DFT results

compound  space group  case  method  remark  result  expt.
LiReCl6  #12  -  rVV10  -  lowest Γ-point phonon frequency excluding acoustic modes (imaginary reported as negative) 65.24 cm^-1  -
AuInSe4  #12  -  HSE06  doubtful: it relaxed to a cell whose proportions differ from the given one's by over 8%  ΘD (elastic) 163.2 K  -
body-centered cubic K  -  -2% (001) biaxial strain  HSE06  -  electronic density of states near the Fermi level (within about 0.2 eV) 0.652 states/eV per atom; Fermi velocity averaged over the Fermi surface 9.636 10⁵ m/s  -
MoRu4Co  R3  -  HSE06  -  electronic density of states near the Fermi level (within about 0.2 eV) 0.894 states/eV per atom; GH 141.9 GPa; Hill Young's modulus EH 368.2 GPa; single-crystal elastic constant C11 542.2 GPa; single-crystal elastic constant C12 233.2 GPa; single-crystal elastic constant C13 214.6 GPa  -
BiSc3In2N6  #156  -  GW (G0W0@HSE06)  -  computed band gap 1.61 eV  -
Pt3S8  #148  -  r2SCAN  -  lowest Γ-point phonon frequency excluding acoustic modes (imaginary reported as negative) 74.06 cm^-1  -
Mg3Ga  #221  -  HSEsol  without LO-TO splitting  highest-frequency Γ mode without LO–TO splitting 276 cm^-1  -
Sr2Ni2In5Sn  C2  -  r²SCAN+rVV10  -  volume per atom 24.0 Å3/atom  -
KAgZn3S3O  Cm  -  HSE06  -  O–neighbour distance averaged over the 2 closest atoms 1.964 Å; S–neighbour distance averaged over the 2 closest atoms 2.327 Å  -
stannite-type Cu2MnSnS4  -  +1.5% (110) biaxial strain  r²SCAN+rVV10  -  maximum local spin moment 4.303 μ_B; energy relative to the unstrained structure 3.500 meV atom⁻¹; mean in-plane normal stress in the tension-positive convention 1.858 GPa  Cu2MnSnS4 (I-42m): ordered moment 4.28 μB (for Mn, at 2 K, by neutron diffraction, on a single crystal)
Nb2CP2  C2/m  -  rVV10  -  electronic density of states near the Fermi level (within about 0.2 eV) 0.293 states/eV per atom; GH 108.2 GPa; Hill Young's modulus EH 267.3 GPa; Hill-averaged Poisson ratio 0.236; longitudinal acoustic velocity (polycrystalline average) 7.231 km/s; polycrystalline transverse sound velocity 4.251 km/s  -
Ir6SiGe  I-42m  +2.25% uniaxial strain along [001], other dimensions held  HSE06  -  lowest Γ-point phonon frequency excluding acoustic modes (imaginary reported as negative) 62.91 cm^-1  -
Ru3RhAl4  Pmmm  -  BLYP  doubtful: it includes the strain energy of another functional's geometry  ΔHf -0.76 eV/atom  -
InAl3N2As2  #8  -  MACE-MPA-0 (machine-learned potential)  without LO-TO splitting  highest-frequency Γ mode without LO–TO splitting 628 cm^-1  -
NbVIr2  P4/mmm  -  r2SCAN  -  bulk resistivity × MFP, basal plane 5.567 10⁻¹⁶ Ω m²; c-axis resistivity scaling figure of merit (ρ0λ) 18.50 10⁻¹⁶ Ω m²  -
Cs5AgCl4  I4/mmm  +0.8% uniaxial strain along [001]  LMBJ  -  computed band gap 1.64 eV  -
W3Cr5  #123  -  HSE06  -  ΔHf 0.67 eV/atom  -
Lu4O  Pm-3m  -  MACE-MPA-0 (machine-learned potential)  -  longitudinal acoustic velocity (polycrystalline average) 3.058 km/s; polycrystalline transverse sound velocity 1.628 km/s; ΘD (elastic) 191.0 K  -
trigonal GeSb4Te7  -  -  r²SCAN+rVV10  -  lowest Γ-point phonon frequency excluding acoustic modes (imaginary reported as negative) 11.25 cm^-1  -
Cd2AsP3  C2  -  r2SCAN  -  ΔHf -0.16 eV/atom  -
Pt2InF8  #12  +3% (010) biaxial strain  r²SCAN+SOC  -  electronic density of states near the Fermi level (within about 0.4 eV) 0.218 states/eV per atom  -
MnAlF5  #71  +0.8% (100) biaxial strain  HSE06  -  cell parameter a 3.586 Å; cell length b 6.356 Å; lattice constant c 7.654 Å; crystal density 3.368 g/cc; average nearest-neighbor distance 1.838 Å; shortest bond length from F to its first coordination sphere 1.788 Å  unstrained MnAlF5 (Ama2): density 3.52 g/cm³ (pycnometry)
Pb3MgGeTe5  #160  -  PBEsol0  -  computed band gap 1.40 eV  -
In2GaSb3  P3m1  -  PET-MAD-S 1.6+D3(BJ) (machine-learned potential)  -  lowest Γ-point phonon frequency excluding acoustic modes (imaginary reported as negative) 25.03 cm^-1  -